crystal; symmetry; case; method; remark; net magnetization [μ_B/atom]; experiment
Ti4IrCo; P4/mmm; sheared by +1.2% between the [100] and [001] axes; vdW-DF; doubtful; 0.0; -
MnCo2Al2Ga2; P4mm; -; TASK; -; 0.5; -
Co3In2; P-3m1; -; DFT (r2SCAN); -; 1.0; -
CrSn2O6; P42/mnm; -2.4% uniaxial strain along [110], other dimensions held; hybrid DFT (HSE06); -; 0.2; -
Ni3Ag2Cu2; C2/m; -; SOGGA; -; 0.2; -
SrMnNiGe2; C2; -; HISS; -; 0.8; -
Ge2MnSe4; C2/m; 120° magnetic spiral; rev-vdW-DF2; -; 0.0; -
Sr2Cr2O5; Pmmm; ferromagnetic (001) planes stacked antiferromagnetically; r²SCAN-L; doubtful; 0.1; -
MnCoFe2; P4/mmm; -; rSCAN; -; 2.0; -
LaMnAl6; P4/mmm; ferromagnetically ordered; r²SCAN+rVV10; -; 0.4; -
Mn2NbB4; Immm; -; rev-vdW-DF2; -; 0.5; -
FeCo2Ge; P4/mmm; (001) in-plane biaxial strain of +1.6%; TM; -; 1.4; unstrained FeCo2Ge (Fm-3m): saturation moment per atom 1.525 μB (polycrystal, magnetometry)
FeRu5Sn6; C2/m; -; hybrid DFT (HSE06); -; 0.5; -
H4CoNBr3; P63; -; DFT-PBEsol; -; 0.3; -
CeScNi2Bi2; P-4m2; -; DFT-PBEsol; -; 0.1; -
Gd2MoO6; I-42m; under an applied pressure of 8 GPa; hybrid DFT (HSE06); -; 1.6; -
Mn13Fe3; Amm2; +2.4% biaxial (100) strain at constant perpendicular cell length; DFT-PBEsol; doubtful; 0.0; -
CoNi12Cu3; P4/mmm; -; r²SCAN+rVV10; -; 0.6; -
UCoAl4; P-62m; -; DFT (r2SCAN); doubtful; 0.4; -
Fe2ClI5; Amm2; -; optPBE-vdW; -; 1.0; -
MnIr3O8; R-3m; under uniaxial strain of +2% in the [11-20] direction, other dimensions fixed; MS-B86bl; -; 0.2; -
Fe2Pt5Zn; I4/mmm; ferromagnetic (001) planes stacked antiferromagnetically; DFT-PBEsol; -; 0.0; -
MnNiZn6; I4/mmm; at 6 GPa; MGGAC; -; 0.0; -
CrPd2O6; C2/m; ferromagnetically ordered; LDA+U; -; 0.2; -